Calculations on Gd2Fe12Co3Al2 (space group #166) with PBE+U yield a formation energy from the elements of -0.11 eV per atom. With DFT-r2SCAN, we obtain for LaRh3B2 (space group #191) a formation energy from the elements of -0.72 eV per atom. Calculations on MoFe3Ge4 (space group R3) with DFT-PBEsol yield a formation energy from the elements of -0.13 eV per atom. When AlSb (F-43m) is measured, the formation enthalpy is -50.4 kJ/mol (298 K). With DFT (LDA), we obtain for zinc-blende aluminium antimonide a formation energy from the elements of -0.20 eV per atom. With DFT-r2SCAN, we obtain for Ti2CdSi (space group #47) a formation energy from the elements of -0.26 eV per atom. Calculations on Ba2HfPbO6 (space group P4/mmm) with WC yield a formation energy from the elements of -2.70 eV per atom. With PBE+U, we obtain for GdVB4 (space group #55) a formation energy from the elements of -0.65 eV per atom. With DFT-PBEsol, we obtain for cubic perovskite lead hafnium oxide (remark: doubtful: it includes the strain energy of another functional's geometry) a formation energy from the elements of -2.69 eV per atom. With DFT-r2SCAN, we obtain for LaGdCuO4 (space group #63) (remark: doubtful: it includes the strain energy of another functional's geometry) a formation energy from the elements of -2.86 eV per atom. In the lab, Zn3P2 (P42/nmc) shows a formation enthalpy of -160 kJ/mol, or -0.33 eV/atom (298 K, thermochemical tables). Calculations on Zn3P2 (trizinc diphosphide) (space group #224) with optB86b-vdW (remark: doubtful: it includes the strain energy of another functional's geometry) yield a formation energy from the elements of 0.02 eV per atom. Calculations on GaPb3 (space group Fm-3m) with DFT-PBE yield a formation energy from the elements of 0.08 eV per atom. Calculations on CuZnO2 (space group #99) with DFT (LDA) yield a formation energy from the elements of -0.89 eV per atom. With DFT-PBEsol, we obtain for Mn2Co2N (space group #65) (remark: doubtful: it includes the strain energy of another functional's geometry) a formation energy from the elements of -0.11 eV per atom. With SCAN, we obtain for Ta3NbC4 (space group Cmmm) (remark: doubtful: it includes the strain energy of another functional's geometry) a formation energy from the elements of -0.63 eV per atom. With DFT (LDA), we obtain for TiSnSi2O8 (space group #115) a formation energy from the elements of -2.59 eV per atom. Calculations on VWO5 (space group #26) with DFT-r2SCAN (remark: doubtful: it includes the strain energy of another functional's geometry) yield a formation energy from the elements of -2.26 eV per atom.